{"compound": "silicon", "space_group": "Ia-3, no. 206", "system": "at a pressure of 2 GPa", "method": "PET-OMAD-S (machine-learned potential)", "volume [Å³/atom]": 17.6, "expt.": "Si (Ia-3) at ambient pressure: volume 18.26 Å³/atom (diffraction)"}
{"compound": "TaPt", "space_group": "Pmma", "method": "LDA", "volume [Å³/atom]": 15.6}